DFT results

According to SevenNet-l3i5 (machine-learned potential), rhombohedral Co<sub>3</sub>PdSi<sub>4</sub> (space group R3, No. 146) (+0.5% uniaxial deformation along [0001]) has a V/N of 11.8 Å³ per atom.
According to PBEsol, orthorhombic HfTiN (space group Cmmm, No. 65) (+1.2% uniaxial deformation along [001]) has a V/N of 13.6 Å³ per atom.
At the r2SCAN level, tetragonal GaBP<sub>2</sub> (space group P-4m2, No. 115) shows a lowest ω<sub>opt</sub>(Γ) (< 0 if imaginary) of 183.8 cm⁻¹.
According to PBE, monoclinic Li<sub>2</sub>Au<sub>3</sub>Cl<sub>6</sub> (space group C2/m, No. 12) (at a pressure of 4.5 GPa) (remark: doubtful) has a lattice constant a of 7.603 Å, a lattice parameter c of 8.862 Å, a mean distance to the closest neighbouring atom of 2.390 Å, a shortest bond length from Au to its first coordination sphere of 2.336 Å and a maximum first-shell bond length around gold of 2.488 Å.
According to LAK, zircon-type GdVO<sub>4</sub> (under biaxial strain of +1% in the (110) plane) has a hole effective mass (harmonic mean over directions) of 5.290 m0 and a largest local magnetic moment (spin contribution) of 6.702 Bohr magnetons.
According to rigid-ion Morse (force field), cubic TiSiO<sub>4</sub> (space group F-43m, No. 216) (at a pressure of 2 GPa) has a V/N of 19.7 Å³ per atom.
According to PBEsol, monoclinic DyTaO<sub>4</sub> (space group P2/c, No. 13) (under biaxial strain of +1% in the (010) plane) has a largest local magnetic moment (spin contribution) of 4.843 Bohr magnetons, an E(ε) − E(0) of 2.346 meV atom⁻¹ and a mean in-plane normal stress in the tension-positive convention of 3.267 GPa.
At the PBE level, SrMnSO2 (space group P4/mmm) shows a magnetization M of 0.00 μ_B/atom.
At the PBEsol level, monoclinic Cu<sub>4</sub>In<sub>3</sub>AlO<sub>8</sub> (space group P2/m, No. 10) (+0.5% uniaxial deformation along [001]) shows an effective mass of electrons of 0.50 m0.
According to revTPSS, a 2D form of FeCl<sub>3</sub> has an E<sub>vac</sub> − E<sub>CBM</sub> of 6.44 eV.
At the GW (G0W0 from PBEsol) level, trigonal TiSiC<sub>2</sub> (space group P3m1, No. 156) (under biaxial strain of +1% in the (0001) plane) shows a calculated direct gap E<sub>g</sub>,dir of 1.804 eV.
According to LAK, hexagonal YAlN<sub>2</sub> (space group P-6m2, No. 187) has an effective mass of electrons of 0.18 m0.
At the LDA level, 4H-ZnS (space group P6<sub>3</sub>mc, No. 186) shows a V/N of 18.9 Å³ per atom. As measured, it has a volume of 19.81 Å³/atom (4-layer polytype, diffraction).
According to EAM (force field), trigonal Al<sub>2</sub>Cu (space group P-3m1, No. 164) (remark: doubtful: it relaxed to a cell whose proportions differ from the given one's by over 8%) has a lowest ω<sub>opt</sub>(Γ) (< 0 if imaginary) of 104.1 cm⁻¹.
At the PBEsol level, monoclinic CdHgZn<sub>2</sub>S<sub>4</sub> (space group Cm, No. 8) (under biaxial strain of -2% in the (100) plane) shows a calculated direct gap E<sub>g</sub>,dir of 0.752 eV.
At the PBEsol level, hexagonal NiO (space group P6<sub>3</sub>/mmc, No. 194) shows a magnetization M of 0.17 μ_B/atom.